According to revPBE, chrome carbide (Cr₃C₂) (Pnma, no. 62) has a shear modulus (isotropic average) of 166 GPa, a polycrystalline elastic modulus E of 422 GPa, an aggregate Poisson's ratio of 0.272, a C11 of 470 GPa, a C12 of 211 GPa and a C13 of 222 GPa. In the lab, it shows a shear modulus of 182 GPa (polycrystal, ultrasonic interferometry), a Young's modulus of 370 GPa (orthorhombic) and a Poisson's ratio of 0.28.